barium (space group Im-3m) by GGA-PBE → atomic volume 63.5 Å³ per atom; vs experiment: volume 62.50 Å³/atom (5 K, diffraction)
Li7NbO6 (space group R3) by PET-OMAD-S (machine-learned potential) → atomic volume 9.1 Å³ per atom
rutile germania (space group P42/mnm) by GGA-PBE → atomic volume 9.6 Å³ per atom; vs experiment: volume 9.23 Å³/atom (diffraction)
CdGeNSb (space group P3m1) by GGA-PBEsol → atomic volume 22.3 Å³ per atom
CoMnV2O7 (space group C2) by MACE-MPA-0 (machine-learned potential) → atomic volume 13.0 Å³ per atom
MgLaLuO4 (space group I4mm), at 6 GPa by GGA-PBEsol → atomic volume 12.0 Å³ per atom
rutile-type silica by PET-MAD-S 1.6 (machine-learned potential) → atomic volume 7.8 Å³ per atom; vs experiment: volume 7.77 Å³/atom (diffraction)
InAlPSb (space group R3m) by LDA → atomic volume 26.8 Å³ per atom